At the r2SCAN+D3(BJ)-ATM level, BaRh2Sn (space group R-3m) shows an energy of formation of -0.5 eV/atom.

At the r2SCAN+D3(BJ) level, LuHTeSe (space group Pm) (on the lattice of YHTeSe) shows a lowest optical phonon at the zone centre (negative if imaginary) of 30.53 cm⁻¹.

At the DFT-PBEsol level, CaAl2La (space group Fm-3m) shows an energy of formation of -0.3 eV/atom.

According to MACE-MPA-0 (machine-learned potential), Cd4SSeTe3Zn (space group Cm) has a volume of 31 Å³/atom.

According to DFT-PBEsol, CdGaSbTe (space group R3m) (+2.25% biaxial strain in the (0001) plane, other dimensions held) has a lowest optical phonon at the zone centre (negative if imaginary) of 34.60 cm⁻¹.

According to DFT (r2SCAN), ordered Hf0.5Ti0.5Li (space group P4mm) (lattice parameters set to HfTiAg2 values) has a density of states within about 0.2 eV of the Fermi level of 0.763 states/eV per atom, a mean Fermi velocity of 3.301 10⁵ m/s, a Drude plasma energy (mean over directions) of 3.682 eV, a Drude plasma energy (in the basal plane) of 3.887 eV, a Drude plasma energy (along c) of 3.234 eV and a resistivity times mean free path, ρλ (mean over directions) of 13.34 10⁻¹⁶ Ω m².

At the DFT (r2SCAN) level, pyrite-type O2Sn (space group Pa-3) (under +1.5% shear between [110] and [001]) (remark: without LO-TO splitting) shows a top optical phonon of 657 cm-1. In experiments on unstrained O2Sn (rutile, P42/mnm), the highest zone-centre phonon is 782 cm⁻¹ (single crystal, B2g, Raman active).

At the DFT-PBEsol level, Hf3Ru (space group Immm) shows an energy of formation of -0.3 eV/atom.

At the DFT (r2SCAN) level, L12 Al3Zr shows a volume of 17 Å³/atom. In experiments on Al3Zr (I4/mmm), the volume is 17.26 Å³/atom (diffraction).

According to HSE03, AlC2InV4 (space group P-6m2) has a volume of 12 Å³/atom.

According to MACE-MPA-0 (machine-learned potential), Cu2PdZn3 (space group P4/mmm) has a volume of 14 Å³/atom.

At the HSE06+D3 level, BrCl2Tl (space group Cm) (under 3 GPa) (remark: without LO-TO splitting) shows a top optical phonon of 260 cm-1.

At the DFT (r2SCAN) level, Ag3In2Ni (space group Pm) shows a volume of 17 Å³/atom.

According to MS0, orthorhombic Cu3Ge (biaxial ε_∥ = -1.5%, (001) plane) has a theoretical band gap of 0.0 eV.

At the DFT-PBEsol level, cotunnite-type F2Pb shows an energy of formation of -2.3 eV/atom. When F2Pb (Pnma) is measured, the formation enthalpy is -664 kJ/mol (orthorhombic).

According to DFT-PBEsol, CaCrMnP2 (space group I-4m2) (biaxial ε_∥ = +1.5%, (100) plane) has a lattice constant c of 10.21 Å, a density of 4.630 g/cm³, a mean distance to the nearest neighbour of 2.419 Å, a shortest distance from Ca to its first shell of neighbours of 3.011 Å, a longest distance from Ca to its first shell of neighbours of 3.226 Å and a strain normal to the (100) plane of -1.092 %.